Calculated properties

cubic ordered Ge0.5Si0.5O2 in No. 216 | rigid-ion Morse (force field) | polycrystalline longitudinal sound velocity 8.587 km s⁻¹ | polycrystalline shear wave velocity 4.122 km s⁻¹ | θ_D^el 518.3 K
cubic Na2SnCl6 in No. 225 | DFT-r2SCAN | average electron effective mass 0.45 m0
trigonal AgPrH2 in No. 164, pressure: 1.5 GPa | LDA (VWN) | mean density of states in a window of roughly ±0.2 eV centred on E_F 2.633 states/eV per atom | spin polarisation of the electronic states near the Fermi level 95.63 % | largest local spin magnetic moment μ_spin 1.944 Bohr magnetons
monoclinic Cr3RuAs4 in No. 10 | PET-OMat-S (machine-learned potential) | V/N 16.2 Å³/atom
RuNiAl4 in R-3m | DFT-PBEsol | mean density of states in a window of roughly ±0.2 eV centred on E_F 0.546 states/eV per atom
tetragonal Li4PH in No. 88 | DFT-PBE | average electron effective mass 0.35 m0
rhombohedral RuCoNi2Al4 in No. 166, (0001) plane strained biaxially by +0.8% | revPBE | net magnetic moment μ 0.16 μB per atom
orthorhombic MnCo2Ni in No. 25 | PET-OMat-S (machine-learned potential) | formation enthalpy 0.02 eV atom⁻¹
orthorhombic FeCoNi2 in No. 25 | PET-OMat-S (machine-learned potential) (remark: without LO-TO splitting) | highest-frequency Γ mode without LO–TO splitting 278 cm-1
Pd4GeTi in P-6m2 | MACE-MPA-0 (machine-learned potential) | V/N 15.4 Å³/atom
Rb2TeCl3I3 in R3m | DFT-PBEsol | formation enthalpy -1.13 eV atom⁻¹
cubic PbTiO3 | TPSS | formation enthalpy -2.36 eV atom⁻¹; vs measured: PbTiO3 (P4mm): formation enthalpy = -1191 kJ/mol (single crystal, 298 K, Knudsen effusion mass spectrometry with DSC heat capacities)
Y2O2Se in P-3m1, +1% uniaxial strain along [0001] | HSE06@PBE | calculated energy band gap 3.12 eV
high quartz (SiO2), +2% biaxial (10-10) strain at constant perpendicular cell length | DFT-PBE | elastic strain energy 10.10 meV/atom | mean in-plane normal stress in the tension-positive convention 5.855 GPa
Al3P2As in P3m1 | MACE-MPA-0 (machine-learned potential) | V/N 21.5 Å³/atom
trigonal Al4GaP7N12 in No. 156 | vdW-DF-cx | mean density of states in a window of roughly ±0.4 eV centred on E_F 0.169 states/eV per atom
monoclinic Ru2FeNi in No. 12, (001) plane strained biaxially by +1.2% | MACE-MPA-0 (machine-learned potential) | V/N 13.0 Å³/atom
t-HfO2, (001) plane strained biaxially by +1.5% | DFT-PBEsol | static ε_r 134.1; vs measured: unstrained HfO2 (phase not stated): static permittivity = 25 (bulk value)
NaNO2 in Imm2 | DFT-PBE | longest N–neighbour distance in the first coordination sphere 1.273 Å
monoclinic ordered CsPbCl1.5Br1.5 in No. 8, (100) plane strained biaxially by -0.8% | HSE06@PBE | calculated lowest direct band-gap energy E_dir 1.996 eV; vs measured: unstrained CsPbCl1.5Br1.5 (alloy, Pnma): band gap = 2.6 eV (diffuse reflectance)
trigonal ordered W0.5Mo0.5N in No. 164, (0001) plane strained biaxially by +2.4% | DFT-PBEsol | V/N 10.3 Å³/atom
Ge5C3 in P-43m | PET-OMat-S (machine-learned potential) | minimum optical phonon frequency ω_min at the Γ point (imaginary modes negative) 135.7 cm-1
rhombohedral Al3Ni2 in No. 166, -1% axial strain in the [0001] direction | DFT-r2SCAN | mean density of states in a window of roughly ±0.2 eV centred on E_F 0.597 states/eV per atom
monoclinic Pb6S3SeTe2 in No. 12 | DFT-HSE06 | calculated energy band gap 0.98 eV
orthorhombic ordered PbS0.25Se0.5Te0.25 in No. 25, -4.5% biaxial (001) strain at constant perpendicular cell length | rev-vdW-DF2 | average nearest-neighbor distance 2.955 Å | minimum first-shell distance around Pb 2.881 Å | longest Pb–neighbour distance in the first coordination sphere 3.393 Å
AgCuCd in Imma, +1.5% uniaxial strain along [001] | DFT-PBEsol | lattice constant a 4.936 Å | b 5.480 Å | unit-cell edge length c 7.300 Å | ρ_calc 9.545 g/cm^3 | average nearest-neighbor distance 2.673 Å | minimum first-shell distance around Ag 2.594 Å
monoclinic LaBi3O8 in No. 8 | MACE-MPA-0 (machine-learned potential) | minimum optical phonon frequency ω_min at the Γ point (imaginary modes negative) 31.23 cm-1
tetragonal GeBiSbSe4 in No. 119, pressure: 8 GPa | DFT-PBEsol | V/N 23.4 Å³/atom
monoclinic La5Si5I3 in No. 12, (001) plane strained biaxially by -3% | DFT-PBEsol | mean density of states in a window of roughly ±0.4 eV centred on E_F 0.373 states/eV per atom | elastic strain energy 12.98 meV/atom | mean in-plane normal stress in the tension-positive convention -2.511 GPa
trigonal ordered TiSeS0.5Te0.5 in No. 156, pressure: 2 GPa | PBE+D3(BJ) | volume change -4.344 %
monoclinic ordered LiGa0.5Al0.5O2 in No. 12, (001) plane strained biaxially by +1% | DFT-PBE (remark: doubtful) | hole effective mass m_h* harmonically averaged over directions 1.221 m0
tetragonal NaAuRe2O8 in No. 82 | SevenNet-l3i5 (machine-learned potential) (remark: without LO-TO splitting) | highest-frequency Γ mode without LO–TO splitting 932 cm-1